We ran r²SCAN+D3(BJ) on Ca2PbCl6 (calcium lead chloride) (space group P-31m) ((0001)-plane biaxial strain: +0.75%) and found that its atomic volume is 28.9 A^3/atom. We ran HSE06 on CaRbSbBr6 (space group P-31c) and found that its atomic volume is 40.4 A^3/atom. We ran SevenNet-0 (machine-learned potential) on Zr3AlN (zirconium aluminum nitride) (space group Cmcm) ((010)-plane biaxial strain: +0.8%) and found that its atomic volume is 17.8 A^3/atom. When the Hf-Zn compound Hf5Zn (space group P4/mmm) is calculated with PBEsol, the atomic volume is 20.2 A^3/atom. When the Zr-Cr-Mn-Co compound Zr2CrMnCo2 (space group Cmcm) ((100)-plane biaxial strain: -1.5%) is calculated with SevenNet-l3i5 (machine-learned potential), the atomic volume is 14.1 A^3/atom. When Mn3Al2Si (manganese aluminum silicide) (space group Cmmm) is calculated with r2SCAN, the atomic volume is 12.7 A^3/atom. We ran r2SCAN on ZrAuSb (zirconium gold antimonide) (space group Pnma) and found that its atomic volume is 21.5 A^3/atom. We ran HSE06 on AgZnGaSe3 (space group Cm) (+0.5% uniaxial strain along [010]) and found that its atomic volume is 24.5 A^3/atom. When the Co-Bi-Cu-In compound Co2BiCu2In (space group P3m1) is calculated with PET-OMat-S (machine-learned potential), the atomic volume is 15.9 A^3/atom. We ran PBEsol on D019 SnNi3 (uniaxially strained by -1% along [0001]) and found that its atomic volume is 12.4 A^3/atom. Measurements on unstrained SnNi3 (P63/mmc) find a volume of 12.89 Å³/atom (diffraction). We ran SOGGA on Ni3GaC (nickel gallium carbide) (space group Pm-3m) and found that its atomic volume is 10.3 A^3/atom. We ran r2SCAN on ordered In0.6Al0.4P0.6As0.4 (space group Cm) and found that its atomic volume is 24.4 A^3/atom. We ran r2SCAN on lutetium monogermanide (LuGe) (space group Cmcm) and found that its atomic volume is 21.0 A^3/atom. We ran r2SCAN on the Ta-Ir-Co compound TaIrCo4 (space group F-43m) ((001)-plane biaxial strain: +0.75%) (remark: doubtful) and found that its atomic volume is 12.4 A^3/atom. We ran PBEsol on Sn2Si5C (space group I-4) ((001)-plane biaxial strain: +3.6%) and found that its atomic volume is 20.3 A^3/atom. When AuBiO2 (gold bismuth oxide) (space group P2_1/m) is calculated with r²SCAN+D3(BJ), the atomic volume is 17.2 A^3/atom.